Simulation summary

* BaSe2S (space group Cc): r2SCAN+rVV10 computed E_g^dir 2.26 eV
* monoclinic AsIn₃P₂ (space group Cc): GW (G₀W₀@r2SCAN) computed E_g^dir 1.04 eV, spectral weight of the quasiparticle peak at the VBM 0.76, quasiparticle residue at the bottom of the conduction band 0.78, computed band gap including spin-orbit coupling 0.99 eV, computed lowest direct bandgap including spin-orbit interaction 0.99 eV
* monoclinic Na₅NpO₆ (space group C2/m): HSE06 computed E_g^dir 3.26 eV, computed band gap including spin-orbit coupling 2.95 eV, computed lowest direct bandgap including spin-orbit interaction 2.95 eV
* monoclinic C₁₀H₁₇IO₅ (space group P2₁): r2SCAN+rVV10 computed E_g^dir 4.38 eV, computed band gap including spin-orbit coupling 4.26 eV
* monoclinic Cd₃Cl₇Tl (space group C2/m): r2SCAN+rVV10 computed E_g^dir 3.51 eV, computed band gap including spin-orbit coupling 3.17 eV
* monoclinic BiIn₃Se₆ (space group P2₁/m): HSE06 computed E_g^dir 1.72 eV, computed band gap including spin-orbit coupling 1.43 eV, computed lowest direct bandgap including spin-orbit interaction 1.46 eV
* tetragonal nitrogen (space group P4₂/mnm): HSE06 computed E_g^dir 9.38 eV, computed band gap including spin-orbit coupling 9.12 eV; vs experiment: N2 (Pa-3): optical gap 8.5 eV (film, 6 K, VUV absorption)
* C12H10Co2O11S2 (space group C2/c): HSE06 computed E_g^dir 3.48 eV
* Tb3CuGeSe7 (space group P63): HSE06 (remark: 4f levels left out) computed E_g^dir 2.08 eV
* orthorhombic CuInLa₂S₅ (space group Cmc2₁): HSE06 computed E_g^dir 1.06 eV, computed band gap including spin-orbit coupling 1.06 eV
* TlCeCdTe3 (space group Cmcm): r2SCAN+rVV10 computed E_g^dir 1.03 eV, computed band gap including spin-orbit coupling 0.94 eV
* monoclinic MgO₆Si₂Sn (space group C2/c): HSE06 computed E_g^dir 4.30 eV, computed band gap including spin-orbit coupling 4.22 eV, computed lowest direct bandgap including spin-orbit interaction 4.29 eV
* Fr2LiCmBr6 (space group Fm-3m): HSE06 computed E_g^dir 5.27 eV, computed band gap including spin-orbit coupling 4.95 eV
* monoclinic Br₆RuTl₂ (space group C2/m): HSE06 computed E_g^dir 1.48 eV
* triclinic O₁₂P₄Sb (space group P1̄): r²SCAN computed E_g^dir 2.75 eV, computed band gap including spin-orbit coupling 2.70 eV
* monoclinic LaNa₂Te₄Tm (space group P2/m): r2SCAN+rVV10 (remark: 4f levels left out) computed E_g^dir 1.62 eV, computed band gap including spin-orbit coupling 1.36 eV, computed lowest direct bandgap including spin-orbit interaction 1.36 eV